When In3GaP4 [R3m] is calculated with DFT (PBEsol), the formation energy from the elements is -0.23 eV per atom.
We ran HSE06 hybrid DFT on Sn4Te3Se [C2] and found that its computed energy band gap is 0.00 eV.
When MgInAlTe4 [I-4] is calculated with SCAN (remark: doubtful), the electron effective mass is 0.38 m₀.
We ran r2SCAN meta-GGA on Mg6IrCu2 [P-3m1] and found that its ρ is 5.036 g/cm3, its average distance from each atom to its closest neighbor is 2.672 Å, its unit cell dimension a is 4.557 Å, its c-axis lattice parameter is 8.526 Å and its average distance from the Cu site to its 14 nearest neighbors is 2.982 Å.
We ran HSE06 hybrid DFT on MnFe5 [P2/m] (remark: doubtful) and found that its mean atomic volume is 13.2 Å3/atom.
We ran vdW-DF3-opt2 on VMo3 [P4/mmm] and found that its mean atomic volume is 14.9 Å3/atom.
When CaZn2Ga2 [Fmmm] is calculated with HSE06 hybrid DFT, the mean atomic volume is 19.3 Å3/atom.
We ran r2SCAN meta-GGA on MgAg2SiS4 [P-42m] and found that its K0 is 64 GPa.
When TbY2Si6 [R-3m] is calculated with DFT (PBEsol) (remark: not the ground state), the mean atomic volume is 18.4 Å3/atom.
In the lab, K2MgC2O6 (R-3m) shows a = 5.155, c = 17.31 Å (298 K, synchrotron powder XRD) and a density of 2.671 g/cm³ (single crystal). We ran HSE06 hybrid DFT on K2MgC2O6 [R-3m] and found that its unit cell dimension a is 5.160 Å, its c-axis lattice parameter is 17.55 Å, its ρ is 2.740 g/cm3 and its average distance from each atom to its closest neighbor is 1.626 Å.
We ran r2SCAN meta-GGA on MgGa4O7 [C2/c] (at 6 GPa) and found that its softest optical mode frequency at q = 0 (negative if unstable) is 60.89 cm^-1, its direction-averaged optical dielectric constant is 3.210 and its orientationally averaged refractive index in the long-wavelength limit is 1.792.
We ran r2SCAN meta-GGA on Na4AuIBrCl [P2/m] (remark: without LO-TO splitting) and found that its highest optical phonon frequency at Γ is 197 cm^-1.
We ran DFT-LDA on MnPt5 [P4/mmm] (remark: not the ground state) and found that its magnetic moment is 0.61 Bohr magnetons per atom.
We ran DFT (PBEsol) on Ca3Cu2Zn2P4 [P-3m1] (uniaxially strained by -4.5% along [0001]) (remark: without LO-TO splitting) and found that its highest optical phonon frequency at Γ is 324 cm^-1.
We ran DFT (PBEsol) on TiTaWRu [P4mm] and found that its formation energy from the elements is -0.34 eV per atom.
We ran PET-OMAD-S (machine-learned potential) on Zn2SnSiAs4 [I-42m] (+1.6% biaxial strain in the (001) plane, other dimensions held) and found that its strain-induced change in total energy is 5.130 meV per atom and its mean biaxial stress (tension positive) is 2.136 GPa.